First-principles data

| Crystal | Space group | Case | Functional | Remark | Result | measured |
|---|---|---|---|---|---|---|
| rhombohedral Al$_{2}$HfMgO$_{6}$ | R3, No. 146 | - | DD-r²SCANH+SOC | - | computed band gap 8.41 eV | - |
| monoclinic AsNa$_{6}$PS$_{8}$ | Pm, No. 6 | - | r²SCAN+D3(BJ)-ATM | doubtful | mean electron mass 2.08 m_e | - |
| trigonal BrFeNaO$_{6}$ | P312, No. 149 | using the NaFeO$_{6}$I cell parameters | SCAN | - | largest spin moment on one atom 1.723 μB | - |
| hexagonal delafossite CuO$_{2}$Sc | - | - | mBEEF | - | volume 13.1 Å³/atom | volume = 12.78 Å³/atom (11 K, diffraction) |
| orthorhombic ordered Ta$_{0.5}$Nb$_{0.5}$VN$_{2}$ | Pmm2, No. 25 | - | r²SCAN+SOC | - | density of states within about 0.2 eV of the Fermi level 0.083 states/eV per atom | - |
| tetragonal CrO$_{4}$Pb$_{2}$ | I4/mmm, No. 139 | using the Ba$_{2}$CrO$_{4}$ cell parameters | MVS | - | net moment 0.29 μB/atom | - |
| tetragonal As$_{3}$CsMg$_{4}$ | P4/mmm, No. 123 | - | PBEsol+D3(BJ) | doubtful | static permittivity 12.8 | - |
| HfTiSi2 | Amm2 | - | hybrid DFT (HSE06) | - | density of states within about 0.2 eV of the Fermi level 0.239 states/eV per atom; mean Fermi velocity 4.600 10⁵ m/s | - |
| trigonal CN$_{5}$Nb$_{6}$ | P-3m1, No. 164 | - | DFT (PBEsol) | - | bulk modulus 325 GPa | - |
| tetragonal As$_{2}$BiCsZn$_{4}$ | P4/mmm, No. 123 | +2% uniaxial strain parallel to [001] | HISS | - | energy relative to the unstrained cell 1.362 meV/atom; uniaxial stress, positive in tension 0.848 GPa | - |
| monoclinic ordered Ba$_{1.5}$Sr$_{0.5}$BeAs$_{2}$ | Cm, No. 8 | - | DFT (r2SCAN) | - | mean distance from Sr to its 8 nearest neighbours 3.307 Å; mean distance from Ba to its 8 nearest neighbours 3.365 Å | - |
| tetragonal ordered BaS$_{0.5}$Te$_{0.5}$ | P4/mmm, No. 123 | - | PBEsol+D3(BJ) | - | computed band gap 1.43 eV | - |
| cubic IrMgNiZr | F-43m, No. 216 | - | hybrid DFT (HSE06) | - | bulk modulus 159 GPa | - |
| B19 NbPt | - | +1.6% uniaxial strain parallel to [001] | DFT (r2SCAN) | - | lowest optical phonon at the zone centre (negative if imaginary) 85.99 cm⁻¹ | - |
| ZrTaFe2 | P4/mmm | - | DFT (PBEsol) | - | transverse speed of sound in a polycrystal 2.452 km/s; elastic Debye temperature 336.1 K | - |
| monoclinic CdPb$_{2}$SnTe$_{4}$ | P2/m, No. 10 | - | DFT (r2SCAN) | - | mean distance from Pb to its 6 nearest neighbours 3.253 Å | - |